First-principles data

[r2SCAN+rVV10] C8H18Cl3O5Pr (P-1): electron effective mass me* at 14° from the (001) normal = 19 m_0
[r2SCAN shifted to the HSE06 gap + SOC] At1 Cl4 Rb5 (C2/m): direct-transition absorption onset at α = 1 × 10⁴ cm⁻¹ = 4.09 eV, calculated onset–gap separation (E_onset − E_gap) = 0.28 eV, direct-transition absorption onset at α = 10 × 10⁴ cm⁻¹ = 5.47 eV, linear absorption coefficient (direct transitions, 589 nm) = 0.00 per μm, ideal PCE at 0.5 μm absorber thickness (direct transitions only) = 0.1 %
[r2SCAN] B6 Fe22 Sc1 (Fm-3m): Fermi-level density of states = 0.46 per eV per atom
[r2SCAN+rVV10] Br10 Cs4 Ge3 (I4/mmm): ΔE(VB1–VB2) = 0.45 eV
[r2SCAN] Ag2 Pt1 Zn5 (I4/mmm): (ρλ)_max (worst transport axis) = 11.9 ×10⁻¹⁶ Ω m²
[r2SCAN] Al5 Mn1 Sc1 (P4/mmm): colour parameter L* = 78, redness (a*) = 2, b* coordinate in CIELAB colour space = -2, CIELAB chroma C* = 3
[r2SCAN] As2 Fe2 Sr1 (I4/mmm): B0 = 61 GPa; vs experiment: bulk modulus 63.63 GPa (powder, 295 K, synchrotron X-ray diffraction in helium)
[r2SCAN] Ba1 C2 O6 Rb2 (R-3m): electron effective mass for density of states calculations = 0.75 m_0, effective density of states at the conduction band edge at 300 K = 1.6e+19 per cm³, energy separation to the next conduction band = 1.46 eV, hole effective mass = 3.7 m_0, hole DOS mass mdh = 4.6 m_0, effective DOS Nv (T = 300 K) = 2.5e+20 per cm³